DFT results

hexagonal Sc3Zr(11-20) surface in P-6m2, hexagonal (6.5 Å film) was studied in HISS, where its work function φ equals 3.2 eV.

tetragonal yttrium dicarbide(001) surface (6.1 Å film) was studied in r2SCAN meta-GGA, where its work function φ equals 4.2 eV.

A (110) film of Cu8Sb (about 11 Å thick, with Mn for the outermost Cu) was studied in DFT-LDA, where its work function φ equals 4.2 eV.

Within DFT (PBEsol), rhombohedral C3Nb3Ti(11-20) surface in R3m, rhombohedral (6.2 Å film) is found to have a work function φ of 3.6 eV.

rhombohedral Ag3Ga2(10-11) surface in R-3, rhombohedral (12.0 Å film) was studied in DFT (PBEsol), where its work function φ equals 4.4 eV.

Within HISS, a (100) film of CaPd2Sn (about 8 Å thick (on the ordered crystal's own axes)) is found to have a work function φ of 3.5 eV.

Within HISS, the (001) surface of YIr4Ga6 in I-42m (9.2 Å film) is found to have a work function φ of 4.6 eV.

orthorhombic Sc2Se(100) surface in Pnma, orthorhombic (10.8 Å film) was studied in HSE06 hybrid DFT, where its work function φ equals 3.5 eV.

hexagonal Ba3NSn(11-20) surface in P6_3/mmc, hexagonal (11.3 Å film) was studied in r2SCAN meta-GGA, where its work function φ equals 2.2 eV.

Within DFT (PBEsol), a (110) film of AuInMg (about 9 Å thick, with Ag for the outermost Au) is found to have a work function φ of 4.1 eV.

hexagonal CoGeW(10-10) surface in P-62m, hexagonal (20.7 Å film) was studied in HSE12s, where its work function φ equals 4.5 eV.

tetragonal Cu3Pd(100) surface in I4/mmm, tetragonal (9.2 Å film) was studied in r2SCAN meta-GGA, where its work function φ equals 4.7 eV.

Within r2SCAN meta-GGA, monoclinic Au2Cu8Si(100) surface in C2/m, monoclinic (19.0 Å film) is found to have a work function φ of 4.6 eV.

monoclinic Cu2NiRh(010) surface in C2/m, monoclinic (3.8 Å film) was studied in DFT (PBEsol), where its work function φ equals 4.6 eV.

tetragonal FeTi2(001) surface in I4/mmm, tetragonal (9.4 Å film) was studied in r2SCAN meta-GGA (remark: doubtful), where its work function φ equals 3.7 eV.

Within r2SCAN meta-GGA, the (010) surface of PdAuBi4 in P21/c (6.8 Å film) is found to have a work function φ of 4.2 eV.

Within GAM, cubic AsPdRu(110) surface in F-43m, cubic (10.1 Å film) is found to have a work function φ of 4.5 eV.

The (010) surface of PtNi2Cu3 in Cm (3.9 Å film) was studied in HSE06 hybrid DFT (remark: doubtful), where its work function φ equals 4.4 eV.

Within TM, a (110) film of AgAuMg2 (about 9 Å thick, with Cu for the outermost Ag) is found to have a work function φ of 4.0 eV.

Within DFT (PBEsol), trigonal Al2HfPd3(10-10) surface in P-3m1, trigonal (3.8 Å film) is found to have a work function φ of 3.7 eV.

tetragonal MgPt2SnSr(100) surface in I-4m2, tetragonal (8.7 Å film) was studied in r2SCAN+D3(BJ)+SOC, where its work function φ equals 3.6 eV.

Within r2SCAN meta-GGA, rhombohedral Al2CoNi2(0001) surface in R-3m, rhombohedral (9.7 Å film) is found to have a work function φ of 4.7 eV.

tetragonal copper bismuth oxide(100) surface in I4/mmm, tetragonal (3.9 Å film) was studied in DFT (PBEsol), where its work function φ equals 4.8 eV. Experiment gives Bi2CuO4 (P4/ncc) a work function of 5.79 eV (film, UPS secondary-electron cutoff).

Within vdW-DF-cx, tetragonal Al2Ni2Sc(100) surface in P4/nmm, tetragonal (5.7 Å film) is found to have a work function φ of 4.3 eV.

Within r2SCAN meta-GGA, tetragonal AlNNiO(101) surface in P4/nmm, tetragonal (9.4 Å film) is found to have a work function φ of 4.1 eV.

monoclinic Ba2InTe4(001) surface in P2_1/m, monoclinic (9.3 Å film) was studied in SCAN+rVV10 (remark: doubtful), where its work function φ equals 3.2 eV.

Within DFT-LDA, orthorhombic Al6NiRu3(010) surface in Amm2, orthorhombic (8.6 Å film) is found to have a work function φ of 4.7 eV.

rhombohedral Al2Ti3W3(10-10) surface in R32, rhombohedral (8.2 Å film) was studied in r2SCAN+SOC, where its work function φ equals 4.0 eV.

Sulfur-site arsenic (As_{S}) (next to 1 Sn and 2 Ti) in a sheet of Hf2S10SnTi2 (1 in 30) was studied in r2SCAN+rVV10 (remark: doubtful), where its work function φ equals 6.3 eV.

tetragonal AlFe2(100) surface in I4/mmm, tetragonal (5.7 Å film) was studied in HSE06 hybrid DFT, where its work function φ equals 3.6 eV.

Within HSE06 hybrid DFT, hexagonal ordered Hf0.5Ti0.5N(11-20) surface in P6_3/mmc, hexagonal (4.6 Å film) is found to have a work function φ of 3.3 eV.

Within DFT (PBEsol), orthorhombic ordered Ta0.5Nb1.5C(100) surface in Pmn2_1, orthorhombic (4.6 Å film) is found to have a work function φ of 3.7 eV.